Calculated properties

| crystal | symmetry | case | method | remark | volume [Å³/atom] | expt. |
|---|---|---|---|---|---|---|
| 2H-WTe2 | P63/mmc | - | DFT-LDA | - | 23.9 | - |
| trigonal Ag2 Al1 Au1 | P3m1 | 2.5 GPa | EAM (force field) | doubtful: it relaxed to a cell whose proportions differ from the given one's by over 8% | 16.7 | - |
| orthorhombic Cd1 S1 Se1 Zn1 | Pmm2 | - | DFT (PBE) | - | 24.7 | - |
| B2 NiGa | Pm-3m | - | DFT (PBE) | - | 12.4 | volume 12.02 Å³/atom (diffraction) |
| tetragonal Nb1 Ru2 Ti1 | P4/mmm | ε_[110] = -1.5%, uniaxial | PET-OMat-S (machine-learned potential) | - | 15.3 | - |
| Ba2SrZr2SnO9 | P3m1 | at 16 GPa | rigid-ion Morse (force field) | - | 13.3 | - |
| zinc-blende GaSb | F-43m | - | MACE-MPA-0 (machine-learned potential) | - | 29.8 | - |
| cubic Y2O3 | - | - | DFT (PBEsol) | - | 14.6 | volume 14.89 Å³/atom (diffraction) |